DFT results

At the HISS level, the (001) surface of NbPd6Pt2 (C2/m) (11.8 Å thin film) (remark: doubtful: it includes the strain energy of another functional's geometry) shows a surface energy σ of 1.48 J/m².
At the DFT (r2SCAN) level, the (100) surface of Hf2Si2Ta (P4/mbm) (10.2 Å thin film) shows an average nearest-neighbor distance ⟨d_NN⟩ of 2.578 Å, a distance between the top and bottom atomic planes of the slab of 8.914 Å and a minimum nearest-neighbour distance of 2.431 Å.
At the HISS level, the (100) surface of Mg2CdZnSe4 (I-42m) (11.8 Å film) shows a theoretical energy band gap of 1.85 eV.
At the hybrid DFT (HSE06) level, Ge6Mg5O18Pb (P1) (intermediate pair) shows a d_min(Pb–Pb) of 4.907 Å.
According to DFT (LDA), Bi3S2SbTe4 (Pm) has a theoretical minimum direct band gap of 0.434 eV.
At the DFT-PBEsol level, the (11-20) surface of Co3Mn3Si2 (R3m) (3.9 Å thin film) (remark: doubtful: the cells may be in different spin or electronic states, so their differences needn't come from the stated change) shows a surface energy σ of 2.54 J/m².
According to r2SCAN+SOC, Nb substituting for Ta in Ti3Ta2C4 (C2/m) (1 in 6) has a ΔE_sub of 0.11 eV.
At the DFT-PBEsol level, Ca2CrN3 (P-1) (remark: doubtful) shows a theoretical largest spacing between adjacent energy levels near the Fermi level of 0.712 eV.
At the BLYP level, Rh substituting for Co in Co3Si (P63/mmc) (site fraction 1/18) (remark: doubtful: it includes the strain energy of another functional's geometry) shows a ΔE_sub of 0.01 eV.
At the mBEEF level, the (10-10) surface of CaInPt2 (P63/mmc) (3.9 Å thin film) (remark: doubtful) shows an electronic density of states near the Fermi level (within about 0.2 eV) of 0.581 states/eV per atom.
According to hybrid DFT (HSE06), the (100) surface of HfSnSe2Te2 (C2/m) (18.6 Å film) has an electronic density of states near the Fermi level (within about 0.2 eV) of 0.266 states/eV per atom.
At the HISS+SOC level, a nanosheet of ClCuSe2 (P21/c) (3 ML) shows an electron effective mass m* of 1.15 m0.
According to hybrid DFT (HSE06), the (11-20) surface of AlAs2In (P3m1) (4.1 Å thin film) has a theoretical minimum direct band gap of 2.688 eV.
According to r2SCAN+rVV10, Rh substituting for Ir in FeIr3 (Pm-3m) (1 in 24) has an electronic density of states near the Fermi level (within about 0.4 eV) of 0.861 states/eV per atom, a DOS spin polarization near E_F of 23.20 %, a total spin magnetic moment of the cell of 29.72 Bohr magnetons and a max. atomic spin moment m_s of 3.284 Bohr magnetons.
As measured, Ni7Y2 (R-3m) has an ordered moment of 0.06 μB (polycrystal, for Ni, 4 K, SQUID magnetisation at 50 kOe). According to DFT (r2SCAN), Ni7Y2 (R-3m) has an electronic density of states near the Fermi level (within about 0.4 eV) of 0.848 states/eV per atom, a DOS spin polarization near E_F of -35.75 % and a max. atomic spin moment m_s of 0.470 Bohr magnetons.
At the hybrid DFT (HSE06) level, Bi substituting for Pb (site 3 of 6) in Pb6Se4SnTe3 (Cm) (site fraction 1/18) shows a theoretical largest spacing between adjacent energy levels near the Fermi level of 0.498 eV and a theoretical highest occupied to lowest unoccupied eigenvalue gap of 0.000 eV.